When Cs$_{2}$MgH$_{4}$ in I4/mmm (+1.2% biaxial strain parallel to (100)) is calculated with r2SCAN meta-GGA, the volume is 19.9 Å³/atom. Measurements on unstrained Cs2MgH4 (Pnma) find a volume of 23.59 Å³/atom (diffraction).
When CoP in Pnma is calculated with rev-vdW-DF2, the volume is 11.5 Å³/atom. Experimentally, it has a volume of 11.66 Å³/atom (diffraction).
We ran r2SCAN+D4 on chalcopyrite Ga$_{0.5}$Al$_{0.5}$P and found that its volume is 20.2 Å³/atom.
We ran mBEEF on AgBiO2 in R-3m and found that its volume is 18.5 Å³/atom.